First-principles data

CrNbC2 [P-6m2, No. 187] by PET-OMat-S (machine-learned potential) => GH 188.9 GPa, E_VRH 465.1 GPa, second-order elastic constant C11 499.1 GPa, second-order elastic constant C12 151.0 GPa, second-order elastic constant C13 149.6 GPa, second-order elastic constant C33 733.3 GPa
CdTeMoO6 [P-421m], +1.2% biaxial strain in the (001) plane by HSE06@PBE (remark: doubtful: the k-points may have missed a band edge, or a crossing of bands) => calculated VBM–CBM gap 4.70 eV; vs experiment: unstrained CdTeMoO6 (tetragonal, P-421m): band gap 3.59 eV
Sr2ZrPbO6 [C2/m, No. 12] by PBE => mass per unit volume 6.464 g/cm³, mean nearest-neighbour (NN) spacing 2.189 Å, cell parameter a 10.21 Å, length of lattice vector b 5.923 Å, cell length c 5.934 Å, β angle of the conventional unit cell 125.4 degrees
Au [Fm-3m] by r2SCAN => compression modulus 155 GPa; vs experiment: bulk modulus 180 GPa (fcc)
CrSSe [P3m1, No. 156], biaxial ε∥ = -3%, (0001) plane by rev-vdW-DF2 => mean density of states in a window of roughly ±0.2 eV centred on EF 0.625 states/eV per atom, avg. Fermi velocity vF 2.860 10⁵ m/s, DOS spin polarization near EF 81.67 %, largest local magnetic moment (spin contribution) 2.288 Bohr magnetons, E(ε) − E(0) 14.79 meV/atom, average in-plane normal stress (+ tensile, − compressive) -4.261 GPa
TiSiO4 [Cmmm, No. 65] by PBE => harmonic mean of the directional hole effective masses 1.905 m0, GH 144.5 GPa, E_VRH 359.9 GPa
Sb2WO6 [Aea2, No. 41] by PBEsol => atomic volume 13.5 Å3/atom; vs experiment: Sb2WO6 (P-1): volume 14.04 Å³/atom (295 K, diffraction)
NiCu3 [C2/m], +1.5% biaxial strain in the (001) plane by PBEsol => cell parameter a 8.411 Å, length of lattice vector b 2.543 Å, cell length c 4.266 Å, mass per unit volume 9.266 g/cm³, mean nearest-neighbour (NN) spacing 2.476 Å, min. Cu–1NN distance 2.470 Å
ordered WS1.25Se0.75 [Pm, No. 6], Pm atomic arrangement with 46% mixed pairs by PET-OMAD-S+D3(BJ) (machine-learned potential) => atomic volume 17.5 Å3/atom
VTaO4 [Cmmm] by r2SCAN (remark: doubtful: the average over energy may be far from the value at the Fermi level itself, and can even change the other way) => mean density of states in a window of roughly ±0.2 eV centred on EF 0.367 states/eV per atom
Mg2PdAg [P4/mmm], +1.2% biaxial strain in the (110) plane by PBE (remark: without LO-TO splitting) => highest-frequency Γ mode without LO–TO splitting 263 cm-1
In2ScGa2AlN6 [Cm] by PBEsol => calculated VBM–CBM gap 1.34 eV
Pb2ZrTiO6 [Pmm2, No. 25] by SCAN (remark: doubtful) => me* 1.12 m0
RbCuMnF6 [P-1, No. 2] by PBE+U => largest local magnetic moment (spin contribution) 3.840 Bohr magnetons
ScYO3 [R-3c, No. 167] by PBE => cell parameter a 5.746 Å, cell length c 15.03 Å, mass per unit volume 4.216 g/cm³, mean nearest-neighbour (NN) spacing 2.030 Å, min. O–1NN distance 1.971 Å, longest O bond length in the first coordination shell 1.971 Å; vs experiment: ScYO3 (perovskite, Pnma): density 4.931 g/cm³ (from unit-cell volume)
TiWCSi [R3m, No. 160] by r2SCAN => mean density of states in a window of roughly ±0.2 eV centred on EF 0.703 states/eV per atom, avg. Fermi velocity vF 3.885 10⁵ m/s